GaAlO3 (Cm) was studied in DFT (PBEsol), where its electron effective mass m* equals 0.31 m_0.
NaI (Fm-3m) was studied in AM05, where its V/N equals 34.2 Å3/atom. In experiments on NaI (Fm-3m), the volume is 33.90 Å³/atom (diffraction).
Within DFT (PBEsol), CuAu-type InCuS2 (at 2 GPa) is found to have a Voigt–Reuss–Hill shear modulus of 25.54 GPa, a VRH-averaged elastic modulus E of 69.68 GPa, an elastic stiffness coefficient c11 of 132.8 GPa, an elastic stiffness coefficient c12 of 50.45 GPa, an elastic stiffness coefficient c13 of 74.65 GPa and an elastic stiffness coefficient c33 of 105.2 GPa.
A sheet of WSe2 (biaxially strained in plane by +4%) was studied in optB86b-vdW, where its E_strain equals 42.72 meV/atom and its mean in-plane stress (σxx + σyy)/2 (negative in compression) equals 5.064 N/m.
Al4PAsSb2 (P1) was studied in DFT (PBE), where its V/N equals 25.9 Å3/atom.
ZrHfGe2O8 (P2) (under biaxial strain of -1% in the (100) plane) was studied in HSE06@PBE, where its calculated lowest direct bandgap equals 5.550 eV.
Within DFT (PBE), Al2InP3 (P3m1) is found to have a calculated lowest direct bandgap of 1.906 eV.
CaMnF5 (C2/c) was studied in PBE+U, where its V/N equals 15.1 Å3/atom. Experimentally, CaMnF5 (P2/c) has a volume of 14.28 Å³/atom (293 K, diffraction).
Within DFT (PBE), Sn4MnLa2 (Cmmm) is found to have an a-axis length of 4.850 Å, a length of lattice vector b of 33.09 Å and a cell length c of 4.688 Å.
Within DFT (r2SCAN), AgReO4 (I41/a) is found to have an electron effective mass m* of 1.10 m_0.
Sc2GeSnO7 (Cm) was studied in vdW-DF-cx, where its calculated lowest direct bandgap equals 3.146 eV.
Zr2HfS6 (P-3m1) was studied in WC (remark: doubtful: it includes the strain energy of another functional's geometry), where its E_f equals -1.49 eV per atom.
Within DFT (r2SCAN), CuZr (Pm-3m) is found to have a DOS within ~0.2 eV of EF of 1.344 states/eV per atom and a mean Fermi speed of 3.044 10⁵ m/s.
Within DFT (r2SCAN), AlRe3 (Fm-3m) (remark: doubtful) is found to have a Fermi-level density of states of 0.752 states/eV per atom and a mean Fermi speed of 3.683 10⁵ m/s.
WPO4 (I41/a) was studied in DFT (PBEsol), where its V/N equals 9.4 Å3/atom.
ordered Mo0.5W0.5Se2 (P-6m2) was studied in PBE+D3(BJ), where its D_calc equals 8.325 g/cm^3, its average nearest-neighbor distance ⟨dNN⟩ equals 2.532 Å, its a-axis length equals 3.279 Å, its cell length c equals 12.76 Å and its average distance from the W site to its 6 nearest neighbors equals 2.536 Å.
Within DFT (PBE), SnHf3O8 (Amm2) is found to have a calculated lowest direct bandgap of 2.896 eV.
Within DFT (PBE), double perovskite NbLuBa2O6 is found to have a Poisson's ratio νH in the Hill approximation of 0.244, an isotropic aggregate VP of 6.050 km/s, a transverse acoustic velocity vT in polycrystalline form of 3.519 km/s and a θD from elastic constants of 471.5 K.
cristobalite-type BPO4 (uniaxially strained by -0.5% along [100]) was studied in HSE06@PBE, where its calculated E_gap equals 9.58 eV.
Within LAK, corundum-type In2O3 (R-3c) (-2% biaxial strain in the (0001) plane) is found to have a calculated lowest direct bandgap of 1.979 eV. As measured, unstrained In2O3 (cubic bixbyite, Ia-3) has a band gap of 2.7 eV (single crystal, photoemission).
TaSiGe2 (P-4m2) was studied in SCAN, where its DOS within ~0.2 eV of EF equals 0.725 states/eV per atom.
Ni2PtPd (Pmm2) was studied in DFT (PBEsol), where its net magnetic moment μ equals 0.54 μB per atom.
Within DFT (PBEsol), Hg4SeTe2S (Pm) (ordered Pm structure with 46% unlike-atom pairs) is found to have an a-axis length of 6.255 Å, a length of lattice vector b of 4.426 Å, a cell length c of 8.875 Å, a D_calc of 7.897 g/cm^3 and an average nearest-neighbor distance ⟨dNN⟩ of 2.645 Å.
Within DFT (PBE), SnNiPF (P4/mmm) is found to have a net magnetic moment μ of 0.19 μB per atom.
Within DFT (r2SCAN), WAsBr (P-6m2) (at 4 GPa) is found to have a DOS within ~0.2 eV of EF of 0.660 states/eV per atom.
Within DFT (PBEsol), a sheet of ordered Hf0.5Ti0.5S3 (remark: doubtful) is found to have a valence band maximum below the vacuum level of 5.73 eV.
YLaO3 (P3m1) (uniaxially strained by -0.75% along [0001]) was studied in DFT (PBE), where its electron effective mass m* equals 1.02 m_0.
Within MACE-MPA-0 (machine-learned potential), Ni3PdGeSi3 (Pm) is found to have a Voigt–Reuss–Hill shear modulus of 64.97 GPa and a VRH-averaged elastic modulus E of 170.2 GPa.
A sheet of WSSe was studied in hybrid DFT (HSE06) (remark: doubtful), where its conduction band minimum below the vacuum level equals 3.79 eV.
Within DFT (PBEsol), Cu5S4Te (Cm) is found to have a V/N of 18.0 Å3/atom.
A sheet of ordered GeTe0.5Se0.5 (-1% uniaxial strain along the shortest lattice vector) was studied in DFT (LDA), where its calculated lowest direct bandgap equals 0.870 eV.
Within HSE06@PBE, ZB GaAs (uniaxially strained by -1.5% along [111]) is found to have a calculated E_gap of 0.81 eV. Experiment gives unstrained GaAs (zincblende, F-43m) a band gap of 1.43 eV.